compound  symmetry  theory  result  observed
strontium scandium uranium sulfide (Sr2ScUS6)  P21/c  r²SCAN  mean Bader atomic volume of strontium 19.1 Å³; mean Bader atomic volume of scandium 10.2 Å³; mean Bader atomic volume of uranium 18.1 Å³; mean Bader atomic volume of sulfur 29.9 Å³  -
Tb(SO4)(OH)  P21/c  r²SCAN  mean atomic volume 11 Å³ per atom  volume 11.14 Å³/atom (100 K, diffraction)
PbCo3(CO3)4  R32  r²SCAN+U  μ_0M_s 0.16 T  -
Ba10Al3Ge7  P63/mcm  r²SCAN  total magnetic moment per atom 0.0 Bohr magnetons per atom  -